Computed values

## Ti2PdSi3 [C222]
PBE results
density: 5.383 g/cm³
mean distance to the nearest neighbour: 2.571 Å
lattice constant a: 4.827 Å
lattice constant b: 8.305 Å
lattice constant c: 8.815 Å
mean distance from the Pd site to its 10 nearest neighbours: 2.722 Å

## Pb₂ZrGeO₆ [#107], Amm2-ordered, unlike-pair fraction 100%
PBE+D3(BJ) results
density: 8.746 g/cm³
mean distance to the nearest neighbour: 2.078 Å
lattice constant a: 5.654 Å
lattice constant c: 8.009 Å

## Sc2InGaSiO8 [Cm]
PBEsol results
density: 4.851 g/cm³
mean distance to the nearest neighbour: 1.911 Å
lattice constant a: 12.02 Å
lattice constant b: 3.012 Å
lattice constant c: 9.839 Å
β of the conventional cell: 124.2 °

## Li₂RhGa [#216]
PBE results
density: 5.693 g/cm³
mean distance to the nearest neighbour: 2.605 Å
lattice constant a: 6.015 Å
mean distance from the Rh site to its 8 nearest neighbours: 2.605 Å
experimental value: a = 6.032 Å (diffraction)